| Formula | Space group | Case | measured | Theory | Calculated min. direct gap [eV] |
|---|---|---|---|---|---|
| NbGaF6 | - | (001)-oriented film, ca. 13 Å thick, in the ordered crystal's own setting, outermost F sites occupied by Br | - | WC | 2.926 |
| monoclinic Cs2Al2P2S | No. 12 | - | - | TM | 2.078 |
| BaSeS | Cmcm | sheet, 1 layer | - | HSEsol | 2.359 |
| (110) cubic CuZnAs surface | No. 216 | thickness t = 4.1 Å | - | r2SCAN+rVV10 | 0.421 |
| (0001) α-quartz silica surface | - | thickness t = 9.1 Å | bulk SiO2 (P42/mnm): optical gap = 8.75 eV (single crystal, 290 K, optical absorption threshold) | DFT-LDA | 3.956 |
| NaC | Immm | (010) surface, 8.1 Å film | - | r²SCAN | 3.556 |
| (100) orthorhombic HgP2 surface | No. 33 | thickness t = 9.8 Å | - | HSE | 2.136 |
| (11-20) rhombohedral scandium(III) telluride surface | No. 148 | thickness t = 3.5 Å | - | HSEsol | 1.586 |
| (100) orthorhombic YTaN2O surface | No. 62 | thickness t = 11.4 Å | bulk YTaN2O (alloy, Pnma): band gap = 2.1 eV (diffuse reflectance) | HISS+SOC | 3.616 |
| (11-20) rhombohedral MgCu2Se2 surface | No. 166 | thickness t = 15.7 Å | - | HSEsol | 1.445 |
| (010) orthorhombic ordered Sn0.75Ge0.25O2 surface | No. 71 | thickness t = 9.9 Å | - | rSCAN | 0.964 |
| (010) monoclinic BiIn2GaS6 surface | No. 11 | thickness t = 5.7 Å | - | HSE | 2.566 |